GaH4Li4 (I4/m) by PET-OMat-S (machine-learned potential) -> bulk modulus 34 GPa
trigonal Te (P3121) by DFT-PBEsol -> bulk modulus 38 GPa [experiment: bulk modulus = 23 GPa (298 K, isothermal)]
Fe (Fm-3m) by DFT-r2SCAN (remark: doubtful) -> bulk modulus 315 GPa [experiment: Fe (Im-3m): bulk modulus = 165 GPa]
NiAgPt2 (P4/mmm) by EAM (force field) -> bulk modulus 223 GPa
CoMnPdPt (P4mm) by DFT-PBE -> bulk modulus 134 GPa
CHf2N2Ti (Imm2) by PET-OMAD-S (machine-learned potential) -> bulk modulus 239 GPa
MgIn3 (P4/mmm), started as P4/mmm by DFT-PBE -> bulk modulus 36 GPa
C2VZr (P4/mmm) by MACE-MPA-0 (machine-learned potential) -> bulk modulus 244 GPa
MnZr3 (P4/mmm) by PET-OMat-S (machine-learned potential) -> bulk modulus 101 GPa
Mg2Si (Fm-3m) by WC -> bulk modulus 56 GPa [experiment: bulk modulus = 55 GPa (Voigt average from measured stiffnesses)]
cubic O3PbTi, fixed BaTiO3 cell by PW91 -> bulk modulus 144 GPa [experiment: unstrained O3PbTi (tetragonal perovskite, P4mm): bulk modulus = 88 GPa (single crystal, Brillouin light scattering)]
B2 FeSi by WC -> bulk modulus 251 GPa [experiment: bulk modulus = 225 GPa (powder, experimental equation of state to 67 GPa)]